Computed values

BNbO4 in F-43m by PBEsol -> Poisson's ratio (Hill average) 0.380, longitudinal speed of sound in a polycrystal 8.400 km/s, transverse speed of sound in a polycrystal 3.701 km/s, elastic Debye temperature 472.6 K
Ag2MgGeSe4 in I-42m by r2SCAN -> lowest optical phonon at the zone centre (negative if imaginary) 35.99 cm⁻¹
AgNCO in P21/m by LDA (remark: doubtful: it relaxed to a cell whose proportions differ from the given one's by over 8%) -> lowest optical phonon at the zone centre (negative if imaginary) 36.49 cm⁻¹
Pt2PdZrSc2 in C2/c, biaxial ε_∥ = +1%, (001) plane by r2SCAN (remark: without LO-TO splitting) -> top optical phonon 230 cm⁻¹
TeO2 in P212121 by PET-MAD-S 1.6 (machine-learned potential) -> volume 15.7 Å³ per atom [experimental value: volume 15.23 Å³/atom (diffraction)]
LiNa3K4S2Se2 in Fmm2 by PBEsol -> transverse speed of sound in a polycrystal 2.335 km/s, elastic Debye temperature 261.7 K
Mg3HgSe4 in P-43m by optB86b-vdW -> elastic constant C44 21.41 GPa, Poisson's ratio (Hill average) 0.360, longitudinal speed of sound in a polycrystal 3.846 km/s, transverse speed of sound in a polycrystal 1.797 km/s, elastic Debye temperature 200.2 K
W2NiAl3 in R-3m, -1.5% uniaxial strain along [0001] by r2SCAN -> computed band gap 0.00 eV